{"compound": "ordered Cs1.5K0.5Po", "space_group": "P-4m2", "method": "r2SCAN+rVV10", "volume [Å³/atom]": 58}
{"compound": "Be2K2Rb4O5", "space_group": "C2/m", "method": "r2SCAN", "volume [Å³/atom]": 18}
{"compound": "GaNi2Ba2", "space_group": "C2/c", "method": "r2SCAN", "volume [Å³/atom]": 25}
{"compound": "BaV2O14H2Se4", "space_group": "P21/c", "method": "r2SCAN+U", "volume [Å³/atom]": 13}
{"compound": "LaYSbO2", "space_group": "I4mm", "method": "r2SCAN", "volume [Å³/atom]": 21}
{"compound": "VTiMg14O16", "space_group": "P4/mmm", "method": "r2SCAN+U", "volume [Å³/atom]": 9}
{"compound": "Sm2Si2O7", "space_group": "P21/c", "method": "r2SCAN", "volume [Å³/atom]": 12, "observed": "Sm2Si2O7 (P41): volume 12.43 Å³/atom (diffraction)"}
{"compound": "C16H6S6", "space_group": "C2/c", "method": "r2SCAN+rVV10", "volume [Å³/atom]": 12, "observed": "volume 12.73 Å³/atom (160 K, diffraction)"}